Formula	Symmetry	System	Functional	Remark	Result	experiment
rhombohedral CSbTi6	R-3, No. 148	Bi incorporated on the Sb sublattice, 1 of 4 replaced	LDA	-	density of electronic states g(E) within roughly 0.4 eV on either side of the Fermi level 0.874 states/eV per atom	-
monoclinic barium indium oxide	C2/m, No. 12	-	HSE	-	lattice constant a 11.87 Å; b-axis lattice constant 4.318 Å; c-axis lattice parameter 6.371 Å; density ρ 6.266 g cm⁻³; mean NN distance 2.197 Å; β (conventional cell) 108.5 deg	-
monoclinic Al5TaZn2	C2/m, No. 12	-	r2SCAN+D3(BJ)	-	density of electronic states g(E) within roughly 0.4 eV on either side of the Fermi level 0.344 states/eV per atom	-
chalcopyrite silver aluminum diselenide	I-42d, No. 122	Ta incorporated on the Al sublattice, 1 of 8 replaced	PBE0	-	theoretical energy of the lowest unoccupied state relative to the highest occupied state 1.258 eV; total spin moment per cell 2 Bohr magnetons; maximum atom-resolved spin moment 1.220 Bohr magnetons	-
Ba2LaZrO6	C2/m	neutral Ba vacancy, 30-atom cell	BEEF-vdW	doubtful: the cells may differ in a second way, such as a distortion that only some of them made, so their differences needn't come from the stated change	density of electronic states g(E) within roughly 0.4 eV on either side of the Fermi level 0.905 states/eV per atom	-
trigonal PdPtSTe3	P3m1, No. 156	-	rVV10	-	theoretical band gap Eg 0.00 eV	-
orthorhombic Ag2GeSe3TeZn	Amm2, No. 38	-	PET-OMAD-S (machine-learned potential)	-	atomic volume 25.6 A^3/atom	-
tetragonal divanadium nitride	P42/mnm, No. 136	-	HSE	-	theoretical band gap Eg 0.00 eV	-
LaScCu4	P6/mmm	(10-10) surface, 14.6 Å film	HSE	-	density of electronic states g(E) within roughly 0.2 eV on either side of the Fermi level 0.494 states/eV per atom	-
PdSe2	Pa-3	Ca substituting for Pd, 1 in 8	PBEsol+DMFT	-	largest long-lived d-shell local moment in the paramagnetic state 0.104 Bohr magnetons; maximum equal-time d-shell moment 0.899 Bohr magnetons	-
monoclinic BrCaI2Rb(010) surface	P21/m, No. 11	4.6 Å thin film	HISS	-	CBM depth below vacuum 2.06 eV	-
MnPt2Zr	-	(100)-oriented film, approximately 8 Å thick, with Ti on the outermost Mn sites	r²SCAN	-	magnetic moment 0.52 μB per atom	-
orthorhombic AlIn6Mg5	Immm, No. 71	-	HSE	-	density of electronic states g(E) within roughly 0.4 eV on either side of the Fermi level 0.360 states/eV per atom	-
orthorhombic Al2In2N3P	Cmm2, No. 35	-	PET-OMAD-S (machine-learned potential)	-	atomic volume 14.9 A^3/atom	-
B2 RhAl	Pm-3m	-	GGA-PBEsol	-	density of electronic states g(E) within roughly 0.4 eV on either side of the Fermi level 0.349 states/eV per atom	-
orthorhombic CsKS	Pnma, No. 62	-	GGA-PBEsol	-	average electron effective mass 0.29 m0	-
tetragonal O5SiV2	I41/amd, No. 141	Zr incorporated on the vanadium sublattice, 1 of 8 replaced	TPSSh	doubtful: the moment doesn't fit the electron count, so bands are partly filled on this k-mesh	theoretical maximum bandgap in the neighbourhood of the Fermi energy 0.649 eV; theoretical energy of the lowest unoccupied state relative to the highest occupied state 0.000 eV; total spin moment per cell 14.75 Bohr magnetons; maximum atom-resolved spin moment 2.001 Bohr magnetons	-
tetragonal Ni5Sc4Sr(110) surface	P4/mmm, No. 123	9.0 Å thin film	WC	doubtful: it includes the strain energy of another functional's geometry	E_surf 1.32 J m⁻²	-
hexagonal PbRhSc3SiY3	P-6, No. 174	-	optPBE-vdW	-	formation enthalpy -0.62 eV per atom	-
monoclinic Ba3Sn2Sr3Te8	Pm, No. 6	-	HSE	-	average distance d_avg from Ba to the 6 nearest atoms 3.418 Å; average distance d_avg from Sr to the 6 nearest atoms 3.407 Å	-
tetragonal Al3Mn4	I4/mmm, No. 139	-	HSE	-	theoretical band gap Eg 0.00 eV	-
Fe6Ga2Al	C2/m	(100) surface, 5.9 Å film	GGA-PBEsol	-	magnetic moment 1.56 μB per atom	-
La4YIn5	P4/mmm	-	PET-OMat-S (machine-learned potential)	-	atomic volume 30.2 A^3/atom	-
tetragonal Au9Mg2Mn	P4/mmm, No. 123	neutral Mg monovacancy, 24-atom simulation cell	BEEF-vdW	-	density of electronic states g(E) within roughly 0.4 eV on either side of the Fermi level 0.383 states/eV per atom; near-EF spin polarization -21.36 %; total spin moment per cell 9.037 Bohr magnetons; maximum atom-resolved spin moment 4.160 Bohr magnetons	-
orthorhombic Ag4AuIn7	Amm2, No. 38	-	r²SCAN	-	lattice constant a 5.712 Å; b-axis lattice constant 9.971 Å; c-axis lattice parameter 9.306 Å	-
orthorhombic Al3As2P	Cmc21, No. 36	-	r²SCAN	-	atomic volume 22.0 A^3/atom	-
β-indium(II) selenide	-	Mo incorporated on the Se sublattice, 1 of 16 replaced	r2SCAN+rVV10	-	theoretical maximum bandgap in the neighbourhood of the Fermi energy 0.220 eV; theoretical energy of the lowest unoccupied state relative to the highest occupied state 0.000 eV	undoped InSe (P63/mmc): band gap = 1.34 eV (12 K, photoluminescence)
rhombohedral Al2BaPt(11-20) surface	R3m, No. 160	4.4 Å thin film	GGA-PBEsol	-	density of electronic states g(E) within roughly 0.2 eV on either side of the Fermi level 0.865 states/eV per atom	-
AlB2-type zirconium boride(10-11) surface	P6/mmm, No. 191	6.5 Å thin film	r²SCAN	-	work function 3.96 eV	ZrB2 (P6/mmm): work function = 3.74 eV (298 K)
trirutile-type Bi2MgO6	-	P incorporated on the O sublattice (site 2 of 2), 1 of 24 replaced	HSE	doubtful	total spin moment per cell 0.500 Bohr magnetons; maximum atom-resolved spin moment 0.149 Bohr magnetons	-
hexagonal N3RhSr3	P63/m, No. 176	neutral Sr self-interstitial, 28-atom supercell, elemental reference states	SevenNet-l3i5 (machine-learned potential)	doubtful	defect formation energy 1.56 eV	-
rhombohedral BiCdO3	R3, No. 146	-	GW (G₀W₀@PBEsol)	-	theoretical band gap Eg 1.67 eV	-